NiAs-type CrSb [P63/mmc] by AM05 -> net spin moment 1.38 μ_B/atom
monoclinic HfCs₂S₃ [P2₁/m] by HSE06@PBE -> calculated Eg 2.53 eV
cubic K₃Sb (110) surface, thickness t = 17.4 Å by PBEsol+D3(BJ) (remark: doubtful: it includes the strain energy of another functional's geometry) -> specific surface energy 0.47 J/m2
hexagonal Pt₄Ge₃Si₃ [P6̄m2], neutral Pt self-interstitial, 30-atom supercell, elemental reference states by DFT (PBE) -> formation enthalpy 1.48 eV
trigonal Mn₂SSe (112̄0) surface [P3m1], thickness t = 8.0 Å by DFT (PBEsol) (remark: not the ground state) -> ⟨dNN⟩ 2.382 Å, distance between the top and bottom atomic planes of the slab 6.601 Å, shortest nearest-neighbor distance 2.319 Å
β-Li₃PO₄ [Pmn2₁] by PBE+D3(BJ) (remark: doubtful: it includes the strain energy of another functional's geometry) -> E_f -2.47 eV/atom [measured: formation enthalpy -2096 kJ/mol (powder, 298.15 K, evaluated thermochemical data)]
tetragonal MoAs₂ (100) surface [I4/mmm], thickness t = 6.7 Å by DFT (PBEsol) -> work function φ 4.49 eV
GaSb by PBE+D3(BJ) -> calculated Eg 0.00 eV [measured: band gap 0.7 eV (sphalerite)]